First-principles data

formula; space group; case; theory; remark; result; measured
CoNi2Si4; R-3m; -; PBEsol; -; volume 12.6 Å^3/atom; -
Lu3FeO6; Cmc2_1, #36; -; PBEsol; -; magnetization M 0.50 μ_B/atom; -
Sr2CuSeO6; I4/m, #87; using the Sr2CuTeO6 cell parameters; PBEsol; -; highest spin moment of any atom 0.526 μB; -
ordered Ni3Al0.5Ga0.5Si2; P6/mmm, #191; -; PBEsol; -; "elastic stiffness constant C33 359.8 GPa; elastic stiffness constant C44 74.81 GPa; Poisson's ratio (Hill) 0.283; aggregate compressional wave velocity VP 6.960 km/s; aggregate shear-wave velocity VS 3.825 km/s; Debye temperature (elastic) 542.3 K"; -
Fe5Pt4Co; P4/mmm, #123; -; PBEsol; -; volume 12.9 Å^3/atom; -
D019 MoCo3; P6_3/mmc, #194; -; EAM (force field); -; volume 12.2 Å^3/atom; volume 11.69 Å³/atom (diffraction)
Ca3Cu2O4Cl2; I4/mmm, #139; -; PBEsol; -; volume 14.0 Å^3/atom; -
ordered Mg0.4Zn0.6S0.4Se0.6; Imm2, #44; -; PET-OMat-S (machine-learned potential); -; bulk modulus B0 55 GPa; -
ordered ZnGeP0.5As1.5; P1, #1; -1% strain applied along the [100] axis; PBEsol; -; volume 21.7 Å^3/atom; -
ZrPtS4; P2/m, #10; -; rVV10; doubtful; hole effective mass mh* harmonically averaged over directions 0.599 mₑ; -
In6GaAs6Sb; R3m; -; r2SCAN; -; volume 28.6 Å^3/atom; -
Mg2ZnO3; P2_1/m, #11; -; HLE16; -; electron effective mass 0.44 mₑ; -